La3Au3Bi4 (I-43d), Ge substituting for Bi, 1 in 16 by HSE06 hybrid DFT → calculated largest Eg near the Fermi energy 0.670 eV, calculated HOMO-LUMO energy gap ΔEHL 0.000 eV
MgCdZn2Te4 (Pm) by HSE06 hybrid DFT → calculated largest Eg near the Fermi energy 1.957 eV, calculated HOMO-LUMO energy gap ΔEHL 1.957 eV
HgK₂Cs₂As₂ (R3̄m, no. 166) by HSE06 hybrid DFT → calculated largest Eg near the Fermi energy 1.268 eV, calculated HOMO-LUMO energy gap ΔEHL 1.268 eV
Rb2Cu2TiS4 (P42/mcm), Hf substituting for Ti, 1 in 4 by evGW@r²SCAN → calculated largest Eg near the Fermi energy 3.458 eV, calculated HOMO-LUMO energy gap ΔEHL 3.458 eV [measured: undoped Rb2Cu2TiS4 (P42/mcm): optical gap = 2.19 eV (at an unstated temperature, from optical measurements)]